Simulation summary

PBE predicts that Nb5Ir3 (space group P63/mcm) has a magnetic moment per atom of 0.00 μB per atom.
r²SCAN predicts that AlBr$_{2}$LiS (space group P3m1, No. 156) has an atomic volume of 24.9 Å³/atom.
PBE gives NdTiGe (space group P4/nmm) a D$_{calc}$ of 6.47 g/cm^3 and a ΔE vs. competing phases of -3 meV per atom.
r2SCAN+rVV10 predicts that KP$_{3}$Zn$_{4}$ (space group R-3m, No. 166) has an atomic volume of 19.6 Å³/atom. Experimentally, it has a volume of 20.19 Å³/atom (200 K, diffraction).
PBE predicts that 2H-barium cobaltate has an atomic volume of 13.4 Å³/atom. Experimentally, BaCoO3 (P-6m2) has a volume of 13.11 Å³/atom (diffraction).
r²SCAN predicts that BeSSiZr$_{2}$ (space group P-6m2, No. 187) has an atomic volume of 16.2 Å³/atom.
r2SCAN+D4 predicts that C$_{2}$H$_{4}$N$_{3}$S$_{2}$Br (space group P-1, No. 2) has a magnetic moment per atom of 0.00 μB per atom.
r2SCAN+U gives F$_{6}$FeKRb$_{2}$ (space group P2$_{1}$/c, No. 14) a calculated lowest direct bandgap of 4.96 eV.
r²SCAN gives Cr$_{2}$H$_{6}$Ti (space group Immm, No. 71) a magnetic moment per atom of 0.58 μB per atom.
r2SCAN+rVV10 predicts that CsReBr2Cl2 (space group C2/c) has a maximum altermagnetic splitting ΔE$_{max}$ of 0.16 eV, a mean altermagnetic spin-splitting energy ⟨ΔE⟩ of 0.037 eV and an E(lowest non-altermagnetic order) − E(lowest altermagnetic order) of 1.6 meV per magnetic atom.
r2SCAN+rVV10 gives AgCrOF2 (space group I4/mcm) a maximum on-site magnetic moment of 2.30 μ_B, a μ$_{0M}$ of 0.00 T and an energy of the lowest non-ferromagnetic order relative to the ferromagnetic state of -108 meV per magnetic atom.
PBE gives AlLiRb$_{2}$Sb$_{2}$ (space group P-4m2, No. 115) a D$_{calc}$ of 3.84 g/cm^3, a ΔE vs. competing phases of 40 meV per atom, an atomisation energy per atom of 2.47 eV atom⁻¹ and an electronic density of states at the Fermi level N(E$_{F}$) of 0.01 per eV per atom.
BEEF-vdW gives Pd$_{3}$Sn (space group Pm-3m, No. 221) a magnetic moment per atom of 0.00 μB per atom.
r²SCAN gives FeLaN$_{2}$ (space group I-42d, No. 122) (remark: the magnetic order is undecided) a magnetic moment per atom of 0.00 μB per atom.
HSE06 predicts that Au$_{2}$CsLiTe$_{2}$ (space group Cccm, No. 66) has a calculated bandgap energy of 2.19 eV.
r2SCAN+D4 gives Bi$_{2}$Ge$_{2}$Po$_{2}$Te$_{3}$ (space group P3m1, No. 156) an E$_{f}$ of -0.09 eV atom⁻¹.
PBE predicts that CoMgMn$_{2}$ (space group P4/mmm, No. 123) has an atomic volume of 13.5 Å³/atom.
r²SCAN predicts that FLi$_{4}$O$_{4}$P (space group Cc, No. 9) has a D$_{calc}$ of 2.45 g/cm^3, a ΔE vs. competing phases of 9 meV per atom and an atomisation energy per atom of 4.89 eV atom⁻¹.
r²SCAN gives Rb2GeBr6 (space group Fm-3m) an electronic contribution to the dielectric constant from r2SCAN of 3.59.
r²SCAN gives K$_{4}$Mo$_{3}$O$_{27}$Re$_{6}$ (space group P3m1, No. 156) a magnetic moment per atom of 0.00 μB per atom.
PBE predicts that CrV3N4 (space group P-6m2) has a rigidity modulus of 262.8 GPa and an E-modulus of 627 GPa.
r²SCAN gives CoCs$_{4}$IO$_{2}$ (space group C2/c, No. 15) an E$_{f}$ of -1.20 eV atom⁻¹.
r²SCAN gives MnThN2 (space group P3121) a ΔE vs. competing phases of 162 meV per atom.
PBE gives rock-salt SnSe (space group Fm-3m) an atomic volume of 27.8 Å³/atom. As measured, it has a volume of 27.27 Å³/atom (diffraction).